Compound & Symmetry & System & Method & Remark & Computed lowest direct bandgap [eV] & experiment \\
\hline
LiCl & P63mc & at 2 GPa & PBE & - & 6.185 & LiCl (NaCl structure, Fm-3m) at ambient pressure: band gap 9.4 eV \\
AlBNP & #187 & under +4.5% shear between [11̄00] and [112̄0] & r2SCAN & - & 1.147 & - \\
2H-MoTe₂ & - & - & HSE06@PBE & - & 1.407 & smallest direct gap 1.03 eV (room-temperature photoluminescence) \\
TiSiO₄ & #216 & under an applied pressure of 6 GPa & r2SCAN & - & 5.100 & - \\
Al₃B₅N₈ & #5 & biaxially strained by -1.5% in the (100) plane & optB88-vdW & - & 3.068 & - \\
wurtzite GaN & P63mc & at 4 GPa & PBEsol & - & 2.035 & GaN (2H, P63mc) at ambient pressure: band gap 3.39 eV (300 K) \\
GeF₂ & #19 & biaxially strained by +0.5% in the (100) plane & HSE06@PBE & - & 5.581 & - \\
InBa₂NbO₆ & #123 & under an applied pressure of 4.5 GPa & PBE & doubtful: the gap is so narrow that the bands may be crossed or inverted & 1.451 & - \\
CdZn₂S₃ & #146 & biaxially strained by +1% in the (0001) plane & HSE06@PBE & - & 2.593 & - \\
nitratine (NaNO3) & R-3c & +1.2% biaxial strain in the (0001) plane & HSE06@PBE & - & 5.451 & - \\
Zn₄Se₃Te & #25 & - & PBE0 & - & 2.418 & - \\
Zn₅S₃Se₂ & #160 & under an applied pressure of 3 GPa & PBEsol+D3(BJ) & - & 1.974 & - \\